Calculated properties

IrPtSi₂ (Pm)
functional: r²SCAN
volume: 14.7 Å³/atom

FeNiPdPt (Pmmm), under biaxial strain of -2.4% in the (010) plane
functional: PBE
volume: 13.4 Å³/atom

B2 W₀.₅Mo₀.₅
functional: PBEsol
volume: 15.5 Å³/atom

Ge₂Si (C2/m)
functional: GFN1-xTB (tight binding)
volume: 23.5 Å³/atom

D022 Al₃V
functional: PBEsol
volume: 14.4 Å³/atom

C₂TaTi (R-3m), +1.2% [1-100] uniaxial strain
functional: PBE
volume: 10.8 Å³/atom

NbReS₂Se₂ (R3m)
functional: PBE+D3(BJ)
volume: 18.6 Å³/atom

GeMgO₂ (P3m1)
functional: LDA
volume: 13.6 Å³/atom

InMo₃Se₃ (P6₃/m), -3% [11-20] uniaxial strain
functional: PBE
volume: 22.7 Å³/atom

Ni2AuBi (Fm-3m)
functional: PBEsol
volume: 15.5 Å³/atom

rocksalt HfN
functional: PBEsol
volume: 11.4 Å³/atom
expt.: volume 11.53 Å³/atom (diffraction)

Eu2Os12As7 (P-6)
functional: PBE+U
volume: 16.4 Å³/atom

Sn2S3Se (P3m1)
functional: PBE+D3(BJ)
volume: 23.4 Å³/atom

Ge₂SbTe₅Y (P3m1), at 2 gigapascals
functional: rev-vdW-DF2
volume: 29.0 Å³/atom

CLa₃Pb (Pm-3m)
functional: PBEsol
volume: 27.6 Å³/atom

ordered Ga₀.₅Al₁.₅O₃ (R3), under biaxial strain of +1.2% in the (0001) plane
functional: PBE
volume: 9.2 Å³/atom

MnNbO₂S₂ (Pm), at 8 gigapascals
functional: PBEsol
volume: 13.1 Å³/atom

GeNiPtSi (P2₁/m), +3% [010] uniaxial strain
functional: r²SCAN
volume: 14.4 Å³/atom

B₄V₃ (Immm), under biaxial strain of +1.6% in the (001) plane
functional: optB88-vdW
volume: 8.8 Å³/atom
expt.: unstrained B4V3 (Immm): volume 8.52 Å³/atom (diffraction)

Ge3SiO8 (Pmm2)
functional: r²SCAN
volume: 9.0 Å³/atom

alpha-cristobalite O₂Si, at 10 gigapascals
functional: PBEsol
volume: 10.7 Å³/atom
expt.: O2Si (P41212) at ambient pressure: volume 14.35 Å³/atom (diffraction)

Li₃O₄Sb (I4/mmm)
functional: PET-OMAD-S (machine-learned potential)
volume: 9.2 Å³/atom
expt.: Li3O4Sb (P2/c): volume 9.49 Å³/atom (293 K, diffraction)

Br₃CsCu₂ (Cmcm)
functional: PET-OMAD-S (machine-learned potential)
volume: 27.9 Å³/atom
expt.: volume 29.52 Å³/atom (diffraction)

hcp Cd (P6₃/mmc)
functional: rSCAN
volume: 21.9 Å³/atom
expt.: volume 21.59 Å³/atom (diffraction)

W2GeSiO8 (Cmm2)
functional: PBE
remark: doubtful: this method may have relaxed the cell to another structure than the given one
volume: 10.9 Å³/atom

SnHfSi2O8 (Pmmm)
functional: RPBE
volume: 10.9 Å³/atom

GeSiTi (C2/c)
functional: BLYP
volume: 16.3 Å³/atom

ordered Mg₀.₅Cd₀.₂₅Hg₀.₂₅Te (Cm), under biaxial strain of +1% in the (010) plane
functional: PET-OMat-S (machine-learned potential)
volume: 35.9 Å³/atom

HfZrSi2O8 (P1)
functional: PBE
volume: 23.5 Å³/atom

Al₃FeY₂ (R-3m)
functional: PET-OMat-S (machine-learned potential)
volume: 19.1 Å³/atom

AlGaInP₃ (P3m1)
functional: r²SCAN
volume: 22.1 Å³/atom

ordered Sn₀.₅Ge₀.₅N (R3m)
functional: PET-OMat-S (machine-learned potential)
volume: 17.7 Å³/atom